Computed values

crystal; space group; case; functional; remark; result; experimental value
Si: the Si(001) surface with 3 O and 1 H added, structure 8f4bf8; -; -; our DFT code (PBEsol); -; energy from the start -0.10 eV; -
orthorhombic Ca₂AgGa intermetallic; Amm2; (001) slab; RPBE; on the second side of (001), nearest to Ga; "barrier to splitting gaseous N2 in RPBE 1.14 eV; barrier to splitting adsorbed N2 in RPBE 1.29 eV; transition-state energy for splitting N2 in RPBE 1.14 eV; energy of N2's fragments side by side in RPBE 0.12 eV"; -
LaB6; Pm-3m; -; PBEsol; -; volume 10.1 Å³/atom; volume 10.26 Å³/atom (diffraction)
orthorhombic potassium calcium hydride (KCaH₃); Pnma; -; r2SCAN; -; energy of formation -0.49 eV/atom; -
TlTeF5; Pbcm; -; r2SCAN; -; "density 5.37 g/cm³; energy above competing phases 5 meV/atom; cohesive energy 3.47 eV/atom"; -
Nb-doped WSe₂ (10^18 cm⁻³) grown at 675 °C with an anion share of 0.1; -; -; our DFT code (r2SCAN); an upper limit; log10 of the compensating charge per cm³ 12; -
pyrite-type PtP₂; Pa-3; -; r2SCAN+rVV10; -; net moment 0.00 μB/atom; -
sample of SnS grown at 375 °C (anion share 1) with 10^18.8 Na and 10^18.8 Cl dopant atoms per cubic centimeter; -; -; VASP (PBEsol with hybrid band edges); -; "log10 of the holes per cm³ 18.74; acceptor level 0.00140 eV; log10 of the solubility per cm³ 15.97; supersaturation 0.175 eV"; -
monoclinic AlHF₂; Cc; -; r2SCAN+rVV10; -; energy of formation -2.60 eV/atom; -
Sr2RhTaO6; C2/m; -; r2SCAN; -; volume 12.5 Å³/atom; -
AlGaN with 30% Al content doped with 10^18 cm⁻³ of silicon and grown at 1050 °C under Δμ(N) = −1 eV; -; -; our DFT code (r2SCAN, Freysoldt); -; "log10 of the free electrons per cm³ 17.86; log10 of the fixed negative charges per cm³ 16.7; supersaturation of the donor -0.463 eV"; -
tetragonal zinc beryllium sulfide (ZnBeS₂); I-42d; -; r2SCAN; -; bulk modulus 88 GPa; -
trigonal ordered Cs₀.₅Li₁.₅Pt₃; P-31m; -; r2SCAN; -; energy of formation -0.53 eV/atom; -
tetragonal Sr₂ZnGe₂OSe₄S₂; P-42₁m; -; r2SCAN; -; "density 4.28 g/cm³; energy above competing phases 12 meV/atom; cohesive energy 3.99 eV/atom"; -
rhombohedral copper zinc scandium sulfide (Cu₃ZnScS₄); R3m; -; r2SCAN; -; volume 17.7 Å³/atom; -
NdNiRuSb2; P4/nmm; (001) surface; PET-MAD (on structures that it relaxed, not DFT); -; "barrier to splitting gaseous CO by a learned potential, which relaxed the structures 0.84 eV; barrier to splitting adsorbed CO by a learned potential, which relaxed the structures 1.63 eV"; -
trigonal thallium tin fluoride (Tl₂SnF₆); P-3m1; -; r2SCAN; -; volume 16.9 Å³/atom; -
orthorhombic AlOF; Pmn2₁; -; r2SCAN; -; "density 3.67 g/cm³; cohesive energy 5.91 eV/atom"; -
impurity atom of carbon in the Al₁₃Ga₂₃N₃₆ lattice; -; -; VASP (PBE+U); -; "level above the valence edge 1.157 eV; barrier to hole capture 0.343 eV; DLTS peak temperature 558 K"; -
PON; I212121; -; HSE06; -; calculated band gap 6.74 eV; -
Ruddlesden-Popper Ba₂SnO₄; I4/mmm; point defect V_O⁰, oxygen-rich environment; r2SCAN; -; defect formation energy 4.78 eV; -
TiGa2; I41/amd; -; r2SCAN; -; net moment 0.00 μB/atom; -
Y2Ru2Al; Immm; -; r2SCAN; -; "density 6.75 g/cm³; energy above competing phases -10 meV/atom; cohesive energy 5.39 eV/atom; states at Fermi level 0.70 per eV per atom"; -
orthorhombic NdMgNi₂ intermetallic; Pmma; -; r2SCAN; -; "density 6.35 g/cm³; energy above competing phases 25 meV/atom; states at Fermi level 0.76 per eV per atom"; -